Compound, Symmetry, System, Functional, Result, lab value
Ce2ZrO6, P-3m1, biaxially strained by +1.6% in the (0001) plane, HSE06 hybrid DFT, calculated minimum vertical band gap 3.288 eV, -
orthorhombic tridymite (SiO2), C2221, -, PBE0@PBE, calculated minimum vertical band gap 8.061 eV, "SiO2 (P42/mnm): optical gap = 8.75 eV (single crystal, 290 K, optical absorption threshold)"
ordered Ga0.8Al0.2P, Cm, biaxially strained by -1% in the (001) plane, HSE06@PBE, calculated minimum vertical band gap 2.753 eV, -
TeSO6, R-3, at 4.5 GPa, GW (G0W0@PBEsol), calculated minimum vertical band gap 3.110 eV, -
RbAgAu6S4, Cm, "+2% [010] uniaxial strain, lateral dimensions fixed", GGA-PBE, calculated minimum vertical band gap 0.818 eV, -
monoclinic InSe, C2/m, -, DFT-LDA, calculated minimum vertical band gap 0.952 eV, InSe (layered): smallest direct gap = 1.42 eV (optical)
Ga2O3, R3m, in the Al2O3 lattice, r2SCAN+SOC, calculated minimum vertical band gap 3.903 eV, "unstrained Ga2O3 (β, C2/m): smallest direct gap = 4.9 eV (ARPES)"
orthorhombic BaCl2, Pnma, -, HSE06@PBE, calculated minimum vertical band gap 6.465 eV, -
SrAl2HfO6, P4/mmm, at 6 GPa, GGA-PBEsol, calculated minimum vertical band gap 2.720 eV, -
ordered Sc2Se1.5Te1.5, C2, [010]–[001] shear strain: +3.6%, PW91, calculated minimum vertical band gap 0.751 eV, -
Cs6OCl4, R-3c, -2% biaxial strain in the (0001) plane, GGA-PBE, calculated minimum vertical band gap 2.132 eV, -
InBP2, P-4m2, biaxially strained by +2% in the (001) plane, HSE06 hybrid DFT, calculated minimum vertical band gap 1.196 eV, -
Ag3VO4, I-42m, -, HSE06+D3(BJ), calculated minimum vertical band gap 2.355 eV, -
CaCl2, -, "2D sheet, uniaxial strain εyy = +1.5%, y in-plane and ⊥ shortest lattice vector", HSE06@PBE, calculated minimum vertical band gap 7.694 eV, -
Pb2ZrTiO6, Cm, -, HSE06 hybrid DFT, calculated minimum vertical band gap 3.927 eV, -
K4SnO4, P-1, -, HSE06@PBE, calculated minimum vertical band gap 4.142 eV, -
cubic perovskite PbTiO3, -, Pmmm initial structure, HSE06 hybrid DFT, calculated minimum vertical band gap 2.732 eV; energy relative to the Pm-3m phase 0.00 meV/atom, -
MgGeN2, P3m1, at 4 GPa, HSE06@PBE, calculated minimum vertical band gap 1.635 eV, "MgGeN2 (Pna21): band gap = 4.28 eV (film, optical transmittance)"
ScGaAl2N4, P3m1, "+1.5% (0001) biaxial strain, out-of-plane dimension fixed", GW (G0W0@PBEsol), calculated minimum vertical band gap 4.269 eV, -
InScO3, R3c, -, r2SCAN meta-GGA, calculated minimum vertical band gap 3.481 eV, -
4H-GeC, P63mc, started as P63mc, r2SCAN meta-GGA, calculated minimum vertical band gap 3.466 eV, -
ordered WSe1.5S0.5, Cm, "+3% (100) biaxial strain, out-of-plane dimension fixed", PBE+D3(BJ), calculated minimum vertical band gap 1.331 eV, -
Pb3ZrHf2O9, P4/mmm, -, GLLB-SC, calculated minimum vertical band gap 4.638 eV, -
Sr2PbSnF8, P4mm, in the Ba2PbSnF8 lattice, HSE06@PBE, calculated minimum vertical band gap 4.622 eV, -
ordered W0.5Mo0.5O3, Pmm2, biaxially strained by -4.5% in the (001) plane, GGA-PBEsol, calculated minimum vertical band gap 0.944 eV, -
ZrS2O6, Pa-3, -, DFT-LDA, calculated minimum vertical band gap 3.382 eV, -
InGaAl2O6, R3, "ε_[11-20] = +1.5%, uniaxial", HSE06@PBE, calculated minimum vertical band gap 4.422 eV, -
Li2ZrF6, P-31m, biaxially strained by -0.5% in the (0001) plane, PBE0@PBE, calculated minimum vertical band gap 10.45 eV, -
Li2HfO3, C2/m, biaxially strained by +3% in the (001) plane, HSE06@PBE, calculated minimum vertical band gap 6.535 eV, -
zinc-blende BP, F-43m, "+3% uniaxial strain along [111], other dimensions held", r2SCAN meta-GGA, calculated minimum vertical band gap 3.092 eV, "BP (F-43m): smallest direct gap = 4.25 eV (film, photo- and electroreflectance)"
Pb2BiTaO6, Amm2, biaxially strained by -1.5% in the (001) plane, HSE06@PBE, calculated minimum vertical band gap 2.562 eV, -
Rb2NaYF6, Fm-3m, in the Cs2NaYF6 lattice, r2SCAN meta-GGA, calculated minimum vertical band gap 7.279 eV, -